Calculations on SbF3 in Ama2 with r2SCAN+D3(BJ) yield an onset of strong absorption (10 per μm) of 5.403 eV, a reflectance at 589 nm of 7.623 %, a refractive index at 589 nm of 1.763, an extinction coefficient at 589 nm of 0.000, a refractive index at 193 nm of 1.502 and an extinction coefficient at 193 nm of 1.207. Experimentally, it has a refractive index of 1.62 (at 589 nm, middle principal value).
With GW (G0W0 from PBEsol), we obtain for rutile-type zirconium oxide a calculated smallest direct gap of 5.292 eV. As measured, ZrO2 (monoclinic, P21/c) has a smallest direct gap of 5.3 eV (electron energy loss spectroscopy).